Calculated properties

HSEsol gives monoclinic nickel diphosphide (biaxial ε∥ = +0.8%, (100) plane) (remark: doubtful: the k-points may have missed a band edge, or a crossing of bands) a calculated bandgap energy of 1.11 eV. In the lab, unstrained NiP2 (C2/c) shows an optical gap of 0.73 eV (298 K).

HSE06 predicts that Sb2Te3 in R-3m (+1.5% uniaxial strain along [11-20], other dimensions held) (remark: doubtful: the step to a band edge, which was taken from another method's bands, may not hold here) has a calculated bandgap energy of 0.00 eV. Measurements on unstrained Sb2Te3 (rhombohedral, R-3m) find a band gap of 0.3 eV.

PBEsol+D3(BJ) gives PI3 in R-3 (-0.5% uniaxial strain along [1-100]) a calculated bandgap energy of 1.89 eV.

PBE predicts that intermetallic Au3Ag3Sn2 in #38 (biaxial ε∥ = -1.2%, (001) plane) has a calculated bandgap energy of 0.00 eV.

HSE06@PBE gives BiInSe2Te in #160 a calculated bandgap energy of 0.74 eV.

PBE+rVV10L predicts that cubic SRO has a calculated bandgap energy of 0.00 eV. Measurements on SrRuO3 (Pnma) find a band gap of 0 eV (a metal, no gap).

HSEsol predicts that InGaSb2 in P3m1 (-1% uniaxial strain along [11-20]) (remark: doubtful: the step to a band edge, which was taken from another method's bands, may not hold here) has a calculated bandgap energy of 0.00 eV. When unstrained Ga0.5In0.5Sb (alloy, F-43m) is measured, the band gap is 0.34 eV.

LDA predicts that the gallium indium nitride Ga3InN4 in #65 (remark: doubtful: the gap is so narrow that the bands may be crossed or inverted) has a calculated bandgap energy of 0.05 eV. Measurements on In0.25Ga0.75N (alloy, wurtzite, P63mc) find a band gap of 2.71 eV (film, spectroscopic ellipsometry).

PBEsol0 gives AlAs5Ga6P2 in #8 a calculated bandgap energy of 2.14 eV.

HSE06@PBE predicts that GaAl3N4 in Cc has a calculated bandgap energy of 4.88 eV. In the lab, Al0.75Ga0.25N (alloy, wurtzite, P63mc) shows a band gap of 5.25 eV (film, 300 K, deep-UV photoluminescence).

HSE06@PBE predicts that Ge3N8Zr3 in #146 ((0001)-plane biaxial strain: +2%, cell clamped out of plane) has a calculated bandgap energy of 3.06 eV.

PBE gives AsFe4P in #99 a calculated bandgap energy of 0.00 eV.